Compound	Space group	Case	Theory	Remark	Result	measured
α-Al2O3	R-3c	under 6 GPa pressure	DFT (PBEsol)	-	lattice constant a 4.739 Å; lattice constant c 12.91 Å; density 4.047 g/cm³; mean distance to the nearest neighbour 1.847 Å; shortest distance from O to its first shell of neighbours 1.847 Å; longest distance from O to its first shell of neighbours 1.959 Å	Al2O3 (R-3c) at ambient pressure: a = 4.759, c = 12.91 Å; Al2O3 (corundum, R-3c) at ambient pressure: density 4 g/cm³ (298 K)
hexagonal Al9Fe2Ba	P6/mmm	-	DFT (PBE)	-	formation energy -0.32 eV/atom	-
orthorhombic NiHfSi2	Pmma	under 6 GPa pressure	PET-MAD-S 1.6 (machine-learned potential)	-	volume 14.1 Å³/atom	-
CdMgZn2Te4	Pmm2	+4.5% uniaxial strain along [010], other dimensions held	PW91	-	calculated band gap 0.82 eV	-
rocksalt TiC	-	-	AM05	-	density of states within about 0.2 eV of the Fermi level 0.151 states/eV per atom; mean Fermi velocity 5.637 10⁵ m/s; shear modulus (Hill average) 188.6 GPa; Young's modulus (Hill average) 457.9 GPa; elastic constant C11 559.3 GPa; elastic constant C12 120.8 GPa	shear modulus 186 GPa (single crystal, 298 K), Young's modulus 450 GPa (fcc), C11 500 GPa (NaCl structure), C12 113 GPa (cubic, single crystal, 298 K)
orthorhombic Zr2PbBaO6	Amm2	-3% (100) biaxial strain, out-of-plane dimension fixed	DFT (PBEsol)	-	electron effective mass 0.70 m_e	-
trigonal Zr2VCN2	P3m1	-	PET-OMat-S (machine-learned potential)	-	formation energy -1.28 eV/atom	-
Ni	Fm-3m	spins alternating (111) planes	r2SCAN meta-GGA	doubtful	density of states within about 0.4 eV of the Fermi level 1.558 states/eV per atom	-
orthorhombic V2GeO4F2	Pnma	(100) in-plane biaxial strain of +1%	PET-OMat-S (machine-learned potential)	-	volume 12.2 Å³/atom	unstrained V2GeO4F2 (Pnma): volume 11.33 Å³/atom (diffraction)
rhombohedral HfZrPb2O6	R3m	uniaxial strain ∥ [0001]: +0.8%	DFT (PBE)	doubtful	hole mass (harmonic mean over directions) 0.975 m_e	-
orthorhombic MoTi3CN	Imm2	uniaxial strain ∥ [010]: +1.5%	DFT (PBEsol)	-	volume 12.6 Å³/atom	-
orthorhombic ordered In0.5Ga0.5P	Pmn2_1	[001], [100] shear strain component = +1.5%	HSE06@PBE	-	calculated smallest direct gap 1.717 eV	unstrained In0.5Ga0.5P (alloy, F-43m): band gap 1.9 eV (298 K, direct, random alloy (disordered Ga/In))